Formula & Functional & Computed VBM–CBM gap [eV] & experiment \\
\hline
chalcopyrite cadmium silicon diarsenide & vdW-DF-cx & 0.61 & band gap = 1.6 eV \\